crystal, symmetry, system, theory, remark, calculated band gap [eV], experiment
RbVBr₃, "P6₃/mmc, hexagonal", -, PBEsol, "doubtful: the run may have ended in a false, metastable or unconverged electronic or spin state", 0.00, -
Ga3Se2S, -, "sheet, +1.5% biaxial strain in its plane", HSE06@PBE, -, 2.41, -
CsBaI₃, "Pnma, orthorhombic", -1.5% uniaxial strain along [001], HSE06@PBE, -, 4.71, -
HgZn₃S₂Se₂, "Cm, monoclinic", -, HSE06@PBE, -, 1.40, -
HfZr₃Se₈, "Amm2, orthorhombic", -, HSE06@PBE, -, 1.24, -
Ga₃AlN₄, "Pm, monoclinic", -, HSE06@PBE, -, 3.74, "Ga3AlN4 (alloy, P63mc): band gap = 3.95 eV (film, 106 nm, 300 K, spectroscopic ellipsometry)"
SnSi₃Ge₄, "I-42m, tetragonal", +2.4% shear strain between [001] and [110], PBE, -, 0.22, -
MgIn₂SiO₆, "P-6m2, hexagonal", -, PBE, doubtful, 0.31, -
Sc₂GaAlO₆, "R3, rhombohedral", +1.5% biaxial strain in the (0001) plane, LDA, -, 4.21, -
HfZrTiN₃, "C2, monoclinic", -, PBEsol, -, 0.00, -
InGaTe₂, "I4/mcm, tetragonal", "+2.4% uniaxial strain along [001], other dimensions held", LAK, -, 0.00, -
BiCoS₃, "P4mm, tetragonal", +2% uniaxial strain along [001], PBE, -, 0.00, -
AlTaO₄, "Cmmm, orthorhombic", at 3 GPa, HSE06, -, 3.42, -
Pb₂Hg₂SeTe₃, "Cm, monoclinic", "+2.4% uniaxial strain along [010], other dimensions held", HSE06@PBE, -, 1.05, -
CuAu-ordered GaAlN₂, -, +1% biaxial strain in the (001) plane, RPBE, -, 2.47, -
Pd3Bi2AlCl2, I-4m2, at 0.5 GPa, rev-vdW-DF2, -, 0.00, -
Cd₄ZnTe₅, "Imm2, orthorhombic", -1% biaxial strain in the (001) plane, PBE, -, 0.66, "unstrained Cd4ZnTe5 (alloy, F-43m): band gap = 1.57 eV (300 K, optical transmission cut-on)"
TiSiO4, Pmma, -, r2SCAN, -, 3.83, -
Cd6S5Se, P3m1, -, B3LYP, -, 2.13, -
ScCr₂, "P6₃/mmc, hexagonal", -, WC, -, 0.00, -
Ti2NbCN2, P3m1, -, MS2, -, 0.00, -
InAl₃O₆, "R3, rhombohedral", +1% biaxial strain in the (0001) plane, HSE06@PBE, -, 5.28, -
Ta₂S₅, "C2/m, monoclinic", -, r²SCANh, "doubtful: the step to a band edge, which was taken from another method's bands, may not hold here", 0.50, -
InAlN2, P3m1, -, B3LYP, -, 2.42, "Al0.5In0.5N (alloy, wurtzite, P63mc): optical gap = 2.56 eV (film, sputtered on sapphire, degenerate n-type 10^20-10^21 cm-3, Burstein-Moss shifted)"